DFT results

## HfIr7 in Fm-3m
DFT (LDA) results
average DOS within approximately ±0.2 eV of the Fermi level: 0.710 states/eV per atom

## MnPt4Co5 in P4/m, #83
DFT (LDA) results
average DOS within approximately ±0.2 eV of the Fermi level: 1.603 states/eV per atom
electron spin polarization in an energy window around EF: -16.92 %
largest on-site spin moment: 2.521 μB

## HfAuAg in I4mm
vdW-DF results
average DOS within approximately ±0.2 eV of the Fermi level: 0.608 states/eV per atom
average electron speed at the Fermi level: 2.555 10⁵ m/s

## Ge2CdBi2 in I4/mmm, #139
vdW-DF3-opt1 results
average DOS within approximately ±0.2 eV of the Fermi level: 0.447 states/eV per atom

## MgSn3S4 in R-3m, #166
DFT (r2SCAN) results
average DOS within approximately ±0.2 eV of the Fermi level: 0.028 states/eV per atom
G_VRH: 32.24 GPa
isotropic Young's modulus in the Voigt–Reuss–Hill (VRH) scheme: 82.64 GPa
second-order elastic constant C11: 98.62 GPa
second-order elastic constant C12: 40.12 GPa
second-order elastic constant C13: 47.85 GPa

## WNi7 in P-6m2, #187
DFT (LDA) results
average DOS within approximately ±0.2 eV of the Fermi level: 1.027 states/eV per atom

## LaB4C4 in P-6m2, #187, (0001) in-plane biaxial strain of +1.2%
DFT (PBEsol) results
average DOS within approximately ±0.2 eV of the Fermi level: 0.428 states/eV per atom
strain energy per atom: 5.908 meV atom⁻¹
direction-averaged in-plane stress σip (positive for tension): 6.220 GPa

## Mn3Pt4In in I4/mmm
DFT (PBEsol) results
remark: not the ground state
average DOS within approximately ±0.2 eV of the Fermi level: 0.331 states/eV per atom
electron spin polarization in an energy window around EF: -2.17 %
largest on-site spin moment: 3.802 μB

## osmium(VI) oxide (OsO3) in P6/mmm, #191
r²SCAN+SOC results
average DOS within approximately ±0.2 eV of the Fermi level: 0.465 states/eV per atom
average electron speed at the Fermi level: 5.734 10⁵ m/s

## Ti5In2 in C2/m, -2% uniaxial strain along [001]
rMS-RPBEl results
average DOS within approximately ±0.2 eV of the Fermi level: 0.968 states/eV per atom

## Sr2Cr2O5 in Pmmm, spins ferromagnetic
optB86b-vdW results
remark: doubtful
average DOS within approximately ±0.2 eV of the Fermi level: 0.624 states/eV per atom
electron spin polarization in an energy window around EF: 87.63 %
largest on-site spin moment: 2.269 μB

## WNbTe4 in Cmm2, #35
hybrid DFT (HSE06) results
average DOS within approximately ±0.2 eV of the Fermi level: 0.324 states/eV per atom

## PtCu5 in P4/mmm, #123
hybrid DFT (HSE06) results
average DOS within approximately ±0.2 eV of the Fermi level: 0.258 states/eV per atom

## Hf6AlGaN in F-43m, #216, lattice fixed to that of Hf6InGaN
DFT (r2SCAN) results
average DOS within approximately ±0.2 eV of the Fermi level: 0.828 states/eV per atom

## CoPd2PtNi4 in P4/mmm, #123
AM05+SOC results
average DOS within approximately ±0.2 eV of the Fermi level: 1.469 states/eV per atom
largest on-site spin moment: 1.910 μB
largest orbital moment magnitude on any atom: 0.095 μB

## FeS in P-6m2, at 12 GPa
DFT (r2SCAN) results
remark: not the ground state
average DOS within approximately ±0.2 eV of the Fermi level: 0.854 states/eV per atom
average electron speed at the Fermi level: 2.962 10⁵ m/s
electron spin polarization in an energy window around EF: -24.11 %
largest on-site spin moment: 3.144 μB
expt.: FeS (P-62c) at ambient pressure: ordered moment = 3.21 μB (for Fe)

## Ca2Au4Zn3Ga in P-4m2, #115, -4.5% axial strain in the [110] direction
DFT (PBEsol) results
average DOS within approximately ±0.2 eV of the Fermi level: 0.406 states/eV per atom
strain energy per atom: 8.054 meV atom⁻¹
uniaxial stress (tension positive): -3.442 GPa

## Sc2Ni2Zn in Immm
DFT (LDA) results
average DOS within approximately ±0.2 eV of the Fermi level: 0.657 states/eV per atom

## ZrNb2C2 in Immm
rev-vdW-DF2 results
average DOS within approximately ±0.2 eV of the Fermi level: 0.315 states/eV per atom

## GeSn6C in Amm2, #38
DFT (r2SCAN) results
average DOS within approximately ±0.2 eV of the Fermi level: 0.249 states/eV per atom

## Zr2MnIr2RhAl2 in P-4m2, #115
DFT (r2SCAN) results
average DOS within approximately ±0.2 eV of the Fermi level: 0.242 states/eV per atom

## MgTaCoAu in P4mm, on the lattice of MgTaPtAu
DFT (PBEsol) results
average DOS within approximately ±0.2 eV of the Fermi level: 0.765 states/eV per atom
average electron speed at the Fermi level: 3.178 10⁵ m/s

## Zr3SSe3Te2 in P3m1, #156, (0001) in-plane biaxial strain of -2.4%
r²SCAN+D3(BJ) results
average DOS within approximately ±0.2 eV of the Fermi level: 0.232 states/eV per atom
strain energy per atom: 12.83 meV atom⁻¹
direction-averaged in-plane stress σip (positive for tension): -3.086 GPa

## Fe7Al in Fm-3m, #225
revTPSS results
average DOS within approximately ±0.2 eV of the Fermi level: 0.860 states/eV per atom
electron spin polarization in an energy window around EF: -54.24 %
largest on-site spin moment: 2.628 μB